| Compound | Space group | System | Theory | Calculated E_g [eV] | experimental value |
|---|---|---|---|---|---|
| Fe2MnNi | Fm-3m | - | LDA | 0.00 | - |
| VF3 | #12 | - | r2SCAN+D3(BJ) | 0.95 | - |
| Ca4SbSe2Cl | #139 | - | HSE06 | 2.05 | - |
| CaMgPH | #186 | - | HSE06 | 1.97 | - |
| Nb2CoIrPd8 | #115 | - | PBEsol | 0.00 | - |
| W2RuCo5 | Amm2 | +3% uniaxial strain along [010], other dimensions held | r2SCAN | 0.00 | - |
| CaMnAsH | #129 | 10 GPa | HSE06 | 0.00 | - |
| TiRuRhB | #216 | - | HSE03 | 0.00 | - |
| Ni3Sn | #225 | 16 GPa | sX-LDA | 0.00 | Ni3Sn (P63/mmc) at ambient pressure: band gap = 0 eV (metallic, no gap) |
| YTaO4 | #115 | 2.5 GPa | GW (G0W0@LDA) | 3.96 | YTaO4 (phase not stated) at ambient pressure: optical gap = 5.1 eV (absorbance spectrum) |
| Ta4Co3Ir3Al6 | #42 | ordering with Fmm2 symmetry, 50% of pairs unlike | r2SCAN | 0.00 | - |
| Ga2SSe2 | I41md | at 2 GPa | HSE06 | 2.97 | - |